Calculated properties

| compound | symmetry | case | theory | remark | highest optical phonon frequency at Γ [cm-1] | expt. |
|---|---|---|---|---|---|---|
| MgLu2Zn | P4/mmm | - | MACE-MPA-0 (machine-learned potential) | without LO-TO splitting | 192 | - |
| Mg8SeSTe6 | Pm | +2% uniaxial strain along [010], other dimensions held | DFT (r2SCAN) | without LO-TO splitting | 303 | - |
| tetragonal ZrNi₂Si₂ | I4/mmm, No. 139 | under an applied pressure of 10 GPa | hybrid DFT (HSE06) | without LO-TO splitting | 532 | - |
| tetragonal Pb₂CdSnTe₄ | P4mm, No. 99 | (110) in-plane biaxial strain of -0.8% | DFT (r2SCAN) | without LO-TO splitting | 123 | - |
| hexagonal CaNi₂Ga | P6₃/mmc, No. 194 | - | PET-OMat-S (machine-learned potential) | without LO-TO splitting | 261 | - |
| tetragonal Ba₂Ga | I4/mmm, No. 139 | - | DFT (PBEsol) | without LO-TO splitting | 108 | - |
| hexagonal BaCuP | P6̄m2, No. 187 | - | DFT (LDA) | without LO-TO splitting | 258 | - |
| monoclinic Y₄PNS₂ | P2/m, No. 10 | - | DFT (PBEsol) | without LO-TO splitting | 376 | - |
| hexagonal scandium polonide (ScPo) | P6₃/mmc, No. 194 | - | DFT (r2SCAN) | without LO-TO splitting | 183 | - |
| ZnGePAs | R3m | at 4 GPa | DFT (PBEsol) | without LO-TO splitting | 387 | - |
| PtAlSn | F-43m | - | DFT (LDA) | without LO-TO splitting | 229 | - |
| monoclinic InAlSe₃ | Cc, No. 9 | - | DFT (r2SCAN) | without LO-TO splitting | 403 | - |
| rhombohedral BaIrBr₆ | R3̄m, No. 166 | - | DFT (PBEsol) | without LO-TO splitting | 226 | - |
| CdI2-type silicon disulfide | P3̄m1, No. 164 | [112̄0] axis strained uniaxially by +0.5% | BEEF-vdW | without LO-TO splitting | 561 | unstrained SiS2 (bulk chain structure of edge-sharing tetrahedra, Ibam): highest zone-centre phonon 630 cm⁻¹ (Raman) |
| rhombohedral In₂GaB₆ | R3̄m, No. 166 | - | DFT (LDA) | without LO-TO splitting | 779 | - |
| orthorhombic Cu₂GeS₂Se | Imm2, No. 44 | (001) in-plane biaxial strain of -1% | MACE-MPA-0 (machine-learned potential) | without LO-TO splitting | 333 | - |
| rhombohedral Sr₃CuAg₂As₃ | R32, No. 155 | (101̄0) in-plane biaxial strain of -1% | DFT (PBEsol) | without LO-TO splitting | 230 | - |
| tetragonal VNbCN | P4/nmm, No. 129 | - | DFT (PBEsol) | without LO-TO splitting | 723 | - |
| Mg3ScAg4 | P4/mmm | - | SOGGA | without LO-TO splitting | 255 | - |
| tetragonal Be₂ZnHgSe₄ | I4̄, No. 82 | - | DFT (r2SCAN) | without LO-TO splitting | 503 | - |
| orthorhombic Hg₄Se₃S | Amm2, No. 38 | under an applied pressure of 4 GPa | SG4 | without LO-TO splitting | 281 | - |
| HfCu2Al | P63/mmc | - | SevenNet-0 (machine-learned potential) | without LO-TO splitting | 317 | - |
| Y3InO | Pm-3m | - | hybrid DFT (HSE06) | without LO-TO splitting | 385 | - |
| RuPd5 | P-62m | - | SevenNet-l3i5 (machine-learned potential) | without LO-TO splitting | 201 | - |
| trigonal BaSrCd₂O₂S₂ | P3m1, No. 156 | - | MACE-MPA-0 (machine-learned potential) | without LO-TO splitting | 505 | - |
| monoclinic SrGaTaO₅ | C2/c, No. 15 | - | SevenNet-l3i5 (machine-learned potential) | without LO-TO splitting | 862 | - |
| rhombohedral Y₂In₂GaN₅ | R3̄m, No. 166 | - | MACE-MPA-0 (machine-learned potential) | without LO-TO splitting | 505 | - |
| tetragonal TaPd₂Ni | P4/mmm, No. 123 | (001) in-plane biaxial strain of -3.6% | EAM (force field) | doubtful: it relaxed to a cell whose proportions differ from the given one's by over 8%; without LO-TO splitting | 266 | - |
| monoclinic LiSeSbS | Pm, No. 6 | lattice fixed to that of LiSeAsS | vdW-DF2 | without LO-TO splitting | 323 | - |
| monoclinic In₄PN₂Sb | Pm, No. 6 | - | DFT (r2SCAN) | without LO-TO splitting | 496 | - |
| monoclinic Pb₂MgSnSe₄ | P2/m, No. 10 | - | CHGNet 0.3.0 (machine-learned potential) | without LO-TO splitting | 131 | - |
| tetragonal Nb₂VMn₃ | P4/mmm, No. 123 | - | hybrid DFT (HSE06) | without LO-TO splitting | 364 | - |